Task: estimate the r²SCAN result for Ge9Si5 [R3m].
Answer: average volume per atom 21.7 Å3/atom

Q: What does PET-OMAD-S (machine-learned potential) give for CaMgAsH [P4/nmm]?
A: The average volume per atom is 17.7 Å3/atom.

Task: estimate the SCAN result for AlB2-type ZrB2 [P6/mmm] (+0.5% biaxial strain in the (10-10) plane).
Answer: average volume per atom 10.3 Å3/atom
In the lab, unstrained ZrB2 (P6/mmm) shows a volume of 10.18 Å³/atom (diffraction).

Q: What does PET-OMat-S (machine-learned potential) give for In2BNSb2 [Cm]?
A: The average volume per atom is 22.5 Å3/atom.

Q: What does HSE give for K2CdSiSe4 [I-42m]?
A: The average volume per atom is 32.4 Å3/atom.

Q: What does HSE give for Ga2Al4N5P [P3m1] (+1.5% biaxial strain in the (11-20) plane)?
A: The average volume per atom is 12.3 Å3/atom.

Q: What does GGA-PBEsol give for K5NCl2 [R-3m]?
A: The average volume per atom is 30.1 Å3/atom.

Q: What does PET-OMat-S (machine-learned potential) give for HfZrMoRh [P4mm] (at 6 GPa)?
A: The average volume per atom is 17.4 Å3/atom.

Task: estimate the GGA-PBEsol result for VW2 [C2/m].
Answer: average volume per atom 14.7 Å3/atom

Task: estimate the WC result for RbK2LaBr6 [R3] (-1% biaxial strain in the (0001) plane).
Answer: average volume per atom 39.9 Å3/atom

Task: estimate the r²SCAN result for Ba3SrCl4Br4 [I4mm].
Answer: average volume per atom 34.5 Å3/atom

Task: estimate the DFT-LDA result for Hg3ZnSTe3 [R3m] (+1.2% biaxial strain in the (11-20) plane).
Answer: average volume per atom 30.1 Å3/atom

Q: What does MACE-MPA-0 (machine-learned potential) give for Sr2PdSe [R-3m]?
A: The average volume per atom is 31.4 Å3/atom.

Task: estimate the r²SCAN result for Sc2Sn [I4/mmm].
Answer: average volume per atom 23.1 Å3/atom

Q: What does PET-MAD-S 1.6 (machine-learned potential) give for LaSnSbO6 [P312]?
A: The average volume per atom is 14.3 Å3/atom.

Q: What does r²SCAN give for Lu2InGaN4 [Amm2]?
A: The average volume per atom is 15.0 Å3/atom.